crystal & space group & system & functional & theoretical band gap [eV] & expt. \\
\hline
Na$_2$Au (101) surface & I4/mcm, no. 140 & 11.2 Å thick layer & r2SCAN+D3(BJ) & 0.00 & - \\
Li$_2$SrGeS$_4$ & I$\bar{4}$2m, no. 121 & - & GGA-PBEsol & 1.99 & optical gap = 3.75 eV (at an unstated temperature, from the absorption edge) \\